Computed values

Fe$_3$VO$_6$ in Pna2$_1$, orthorhombic by r2SCAN meta-GGA -> V/N 10.5 Å3/atom
CaLaFe$_3$O$_7$ in P2$_1$, monoclinic by r2SCAN meta-GGA -> V/N 14.0 Å3/atom
Ca$_3$NbO$_6$ in R-3, rhombohedral by r2SCAN meta-GGA -> V/N 14.3 Å3/atom
YAgTe$_2$ in P3m1, trigonal, spin-unpolarized by r2SCAN+rVV10 -> V/N 31.3 Å3/atom
ScSn$_2$SbS$_6$ in Pc, monoclinic by HSE06+D3 -> V/N 22.2 Å3/atom
Fe$_3$CrO$_6$ in Ia-3, cubic by r2SCAN+U -> V/N 10.3 Å3/atom
Cu$_2$SiS$_3$ in Imm2, orthorhombic by r2SCAN meta-GGA -> V/N 17.4 Å3/atom
ZrTa$_2$O$_6$ in P2$_1$/c, monoclinic by HSE06 hybrid DFT -> V/N 12.0 Å3/atom
RuSnSi$_2$As$_5$ in Pca2$_1$, orthorhombic by r2SCAN+rVV10 -> V/N 20.5 Å3/atom
SrBS$_3$ in C2/c, monoclinic, spin-unpolarized by r2SCAN meta-GGA -> V/N 24.8 Å3/atom
Ba$_2$Mn$_2$Ni$_5$ZnGe$_2$As$_2$ in I4/mmm, tetragonal by r2SCAN meta-GGA -> V/N 18.6 Å3/atom
VO$_2$ in Pmma, orthorhombic by HSE06 hybrid DFT -> V/N 9.7 Å3/atom; vs observed: VO2 (P21/c): volume 9.79 Å³/atom (diffraction)
Ti$_2$V$_3$N$_5$ in C2/m, monoclinic by r2SCAN meta-GGA -> V/N 9.2 Å3/atom
Mg$_3$V$_2$O$_5$ in R-3m, rhombohedral by r2SCAN+U -> V/N 9.6 Å3/atom
TiFeRu2 in Fm-3m by r2SCAN meta-GGA -> V/N 13.8 Å3/atom
ordered BaSn$_{0.5}$Si$_{0.5}$As$_2$ in I-42m, tetragonal by r2SCAN+rVV10 -> V/N 26.9 Å3/atom